DFT results

- ordered Sn0.5Si0.5O2 (C2), +2% (010) biaxial strain: LDA volume 18 Å³ per atom
- Al2LaO6Y (R32), +2% (0001) biaxial strain: HSE06@PBE calculated smallest direct gap 6.785 eV
- Mg2BVO6 (R3): GW (G0W0 from PBE) calculated smallest direct gap 5.312 eV
- Au7Pd (Fm-3m): PBE (remark: without LO-TO splitting) highest zone-center phonon 152 cm⁻¹
- wurtzite magnesium telluride (P63mc), wurtzite starting geometry: PBEsol volume 33 Å³ per atom; vs observed: volume 33.00 Å³/atom (diffraction)
- Mn6N2PdRu (P4/mmm), +0.75% (001) biaxial strain: PBE (remark: doubtful) lattice constant a 3.907 Å, lattice constant c 7.743 Å, density 7.938 g/cm³, mean distance to the nearest neighbour 2.098 Å, shortest distance from Mn to its first shell of neighbours 1.933 Å, longest distance from Mn to its first shell of neighbours 1.960 Å
- ordered Ba0.5Ca0.5HfO3 (P4/mmm): PBEsol electron effective mass 0.48 electron masses
- rutile NiF2 (P42/mnm): WC magnetic moment 0.0 μB per atom
- HfO9Sr3Ti2 (P4/mmm), +2.4% [001] uniaxial strain, lateral dimensions fixed: SevenNet-0 (machine-learned potential) energy relative to the unstrained cell 6.698 meV/atom, uniaxial stress, positive in tension 6.681 GPa
- ReW3 (Immm): r²SCAN formation energy 0.0 eV per atom
- Al10Ba10InSb (Pmm2): PBEsol density of states within about 0.4 eV of the Fermi level 0.533 states/eV per atom
- AuInS3 (Cc), +0.75% (001) biaxial strain: PBEsol (remark: doubtful) hole mass (harmonic mean over directions) 1.417 m_e
- Co5Ru (Amm2): PBE density of states within about 0.2 eV of the Fermi level 1.118 states/eV per atom, spin polarisation near the Fermi level -14.92 %, largest spin moment on one atom 1.673 μB
- Ba2FeCoO6 (Fm-3m): LDA density 7.061 g/cm³, mean distance to the nearest neighbour 2.075 Å, lattice constant a 7.700 Å, mean distance from the Ba site to its 12 nearest neighbours 2.723 Å
- AgNi (P4/mmm): PET-OMat-S (machine-learned potential) shear modulus (Hill average) 45.29 GPa, Young's modulus (Hill average) 121.9 GPa, elastic constant C11 204.9 GPa, elastic constant C12 77.19 GPa, elastic constant C13 117.1 GPa, elastic constant C33 152.7 GPa
- ordered Hg0.4Zn0.6Se0.2Te0.8 (Imm2), (001) biaxial strain, ε_∥ = +3%, ε_⊥ = 0: PBE mean in-plane stress, positive in tension 2.381 GPa
- spinel Al5CuS8: r²SCAN formation energy -1.2 eV per atom
- NaCu2 (Fd-3m): MACE-MPA-0 (machine-learned potential) shear modulus (Hill average) 27.36 GPa, Young's modulus (Hill average) 70.57 GPa, elastic constant C11 87.66 GPa, elastic constant C12 39.97 GPa, elastic constant C44 30.00 GPa, Poisson's ratio (Hill average) 0.289
- bilayer Ruddlesden-Popper Mo2O7Sr3, +2% (001) biaxial strain: RPBE density of states within about 0.4 eV of the Fermi level 0.379 states/eV per atom, mean in-plane stress, positive in tension 4.907 GPa
- As2In3P (Cmc21): PBEsol volume 27 Å³ per atom
- Cl8Li6Zn (Fm-3m): MACE-MPA-0 (machine-learned potential) volume 19 Å³ per atom
- wurtzite aluminum monophosphide (P63mc): PBE density 2.307 g/cm³, mean distance to the nearest neighbour 2.381 Å, lattice constant a 3.886 Å, lattice constant c 6.379 Å, mean distance from the P site to its 4 nearest neighbours 2.384 Å; vs observed: AlP (cubic, F-43m): density 2.4 g/cm³ (300 K)
- GeSi2 (Cm), -1% uniaxial strain along [010]: PBEsol lattice constant a 20.28 Å, lattice constant b 3.856 Å, lattice constant c 6.756 Å, density 3.439 g/cm³, mean distance to the nearest neighbour 2.366 Å, shortest distance from Ge to its first shell of neighbours 2.373 Å
- Heusler Co2MnSb (Fm-3m): LAK (remark: doubtful) density of states within about 0.2 eV of the Fermi level 0.181 states/eV per atom, spin polarisation near the Fermi level 99.43 %
- Ni2O4Zn (Fd-3m): WC density of states within about 0.4 eV of the Fermi level 0.527 states/eV per atom, spin polarisation near the Fermi level 86.29 %, largest spin moment on one atom 0.793 μB
- Pt2Sn3 (P63/mmc): LDA density of states within about 0.2 eV of the Fermi level 0.343 states/eV per atom
- ordered Rb0.5K0.5Cl (P4/mmm): r²SCAN static dielectric constant 5
- Ca2PbSn5 (Pmmm), +4.5% [100]/[001] shear strain: PBE density of states within about 0.2 eV of the Fermi level 0.360 states/eV per atom
- AgAu3Cu4Sn4 (Amm2): PBEsol formation energy -0.1 eV per atom
- RhCo4Ag (P-6): r²SCAN (remark: doubtful: it includes the strain energy of another functional's geometry) formation energy 0.2 eV per atom
- cubic perovskite potassium cadmium trifluoride, pressure: 1.5 GPa: PBEsol volume 17 Å³ per atom; vs observed: KCdF3 (Pnma) at ambient pressure: volume 16.13 Å³/atom (diffraction)
- AsCo3Fe3P2 (Pm): LDA magnetic moment 0.7 μB per atom